PbVO3Cl [Pnma] | optB88-vdW | atomic volume 16.1 Å3/atom
CuN3 [I41/a] | r²SCAN+D3 | atomic volume 11.8 Å3/atom
Na$_3$Li(SO$_4$)$_2$·6H$_2$O [R3c, no. 161] | r²SCAN0 | atomic volume 9.4 Å3/atom
Na$_2$MnGe$_2$Se$_6$ [I4/mcm, no. 140] | PBE | atomic volume 27.6 Å3/atom; vs experiment: volume = 26.19 Å³/atom (153 K, diffraction)